Computed values

Sr2TeO5 in P212121
functional: r²SCAN
formation energy: -2.3 eV/atom

orthorhombic Ga3PtZr4(110) in Imm2, No. 44
functional: r²SCAN
γ_surf: 1.7 J/m^2

trigonal Cu2Pd3Ni in P-3m1, No. 164, double counting: fixed, bands: r2scan, kelvin: 600
functional: r2SCAN+DMFT at 600 K with a fixed double counting, paramagnetic
theoretical paramagnetic-phase band gap from dynamical mean-field theory: 0.0 eV
largest PM-state long-lived site magnetic moment along one axis calculated with DMFT: 0.70 μ_B
largest single-axis instantaneous local moment from dynamical mean-field theory: 1.04 μ_B

orthorhombic VRu2O4F2 in Cmmm, No. 65
functional: r2SCAN+U
formation energy: -1.8 eV/atom

orthorhombic CoAg2Ge2Te5 in Pca2_1, No. 29
functional: r2SCAN+rVV10
remark: the magnetic order is undecided
largest atomic magnetic moment: 1.18 μ_B
saturation magnetisation μ_0M_s: 0.05 T
magnitude of the spin polarisation P at the Fermi energy: 51 %
FM stabilisation energy against the most favourable competing order: 0.0 meV per magnetic atom

tetragonal BaFe2As2 in I4/mmm, (105) surface
functional: PBEsol
γ_surf: 0.9 J/m^2

trigonal SnPtIrSiSb in P-3m1, No. 164
functional: r2SCAN+rVV10
ρ: 10.77 g/cm^3
E_hull (compound itself excluded from the hull): 135 meV per atom
cohesive energy of the solid: 5.41 eV/atom
N(EF): 0.30 per eV per atom

monoclinic VCo2O5 in C2/c, No. 15
functional: r2SCAN+U
ρ: 4.46 g/cm^3
E_hull (compound itself excluded from the hull): 91 meV per atom

monoclinic Zr2CuO5 in P2_1/c, No. 14
functional: r²SCAN
largest atomic magnetic moment: 0.63 μ_B
saturation magnetisation μ_0M_s: 0.00 T
FM stabilisation energy against the most favourable competing order: -23 meV per magnetic atom

tetragonal HgAs2(112) in P4_12_12, No. 92
functional: r²SCAN
γ_surf: 0.4 J/m^2

orthorhombic VLi2O2F in Cmcm, No. 63, element: Li
functional: r2SCAN+U
theoretical electronic band gap of the fully Li-deintercalated structure: 0.08 eV

triclinic ReMgO3 in P-1, No. 2
functional: HSE06
theoretical direct band gap: 3.03 eV
ρ: 8.14 g/cm^3
E_hull (compound itself excluded from the hull): 37 meV per atom

Co5SiB2 in I4/mcm, (102) surface
functional: r²SCAN
γ_surf: 2.3 J/m^2

monoclinic MoSc2O5 in C2/m, No. 12
functional: HSE06
theoretical direct band gap: 1.32 eV
ρ: 4.84 g/cm^3

hexagonal V5Si3, spin-paired calculation
functional: r²SCAN
formation energy: -0.6 eV/atom
measured: V5Si3 (I4/mcm): formation enthalpy -472 kJ/mol (give or take 0.021)

tetragonal Ir2RuU in P4/mmm, No. 123
functional: r²SCAN
theoretical band gap Eg: 0.0 eV